Calculated properties

* Ga2Mn2Ge (P-3m1): DFT (PBEsol) mean atomic volume 14.4 Å³ per atom
* PdSe5 (P2/m): HISS+SOC mean atomic volume 22.0 Å³ per atom
* InLu2Se (R-3m): r2SCAN meta-GGA mean atomic volume 24.6 Å³ per atom
* tetragonal rutile tin dioxide, -1.2% strain applied along the [100] axis: r2SCAN meta-GGA mean atomic volume 12.0 Å³ per atom; vs lab value: unstrained SnO2 (P42/mnm): volume = 11.92 Å³/atom (diffraction)